At the rMS-RPBEl level, tetragonal Li2SrSnSe4 in I-42m shows a mean atomic volume of 26.8 Å³/atom. According to EAM (force field), monoclinic Ta2W5 in C2/m (under biaxial strain of +2% in the (001) plane) has a strain energy per atom of 17.94 meV atom⁻¹ and an average in-plane stress (tensile positive) of 8.566 GPa. At the r²SCAN+D3(BJ) level, orthorhombic carbon ditelluride (CTe2) in Cmce (at p = 3 GPa) (remark: without LO-TO splitting) shows a highest-frequency Γ mode without LO–TO splitting of 1069 cm⁻¹. At the SevenNet-0+D3(BJ) (machine-learned potential) level, monoclinic C18H8N4O2 in C2/m shows a mean atomic volume of 9.4 Å³/atom. As measured, it has a volume of 10.04 Å³/atom (296 K, diffraction). At the PBEsol level, BaCu4Se3 in Cmcm shows a mean density of states in a window of roughly ±0.4 eV centred on EF of 0.090 states/eV per atom. At the r²SCAN+D3(BJ) level, C4H3N3 in Pc (+3% uniaxial strain along [001]) (remark: doubtful) shows a direction-averaged hole mass mh (harmonic mean) of 5.177 mₑ. At the HSE06 level, W4SeTe7 in P3m1 shows a calculated VBM–CBM gap of 0.89 eV. According to PBE0, orthorhombic ordered In0.25Al0.5Ga0.25P0.75Sb0.25 in Imm2 (remark: doubtful: it includes the strain energy of another functional's geometry) has an energy relative to the ordered Pm structure of -1.642 meV atom⁻¹. According to mBJ, rhombohedral lanthanum chromite (LaCrO3) in R-3c (under biaxial strain of +1.5% in the (10-10) plane) has a magnetic moment per atom of 0.00 μ_B/atom. At the PBEsol level, tetragonal ordered SrZn2Ge0.5Si1.5 in P-4m2 (under biaxial strain of +2% in the (001) plane) shows a mean density of states in a window of roughly ±0.2 eV centred on EF of 0.244 states/eV per atom, a strain energy per atom of 6.075 meV atom⁻¹ and an average in-plane stress (tensile positive) of 2.404 GPa. According to PBEsol, tetragonal LaCu2Ga2 in P4/nmm has a bulk modulus K of 96 GPa. At the rev-vdW-DF2 level, tetragonal Pd2CuSn in P4/mmm (at p = 6 GPa) (remark: without LO-TO splitting) shows a highest-frequency Γ mode without LO–TO splitting of 219 cm⁻¹.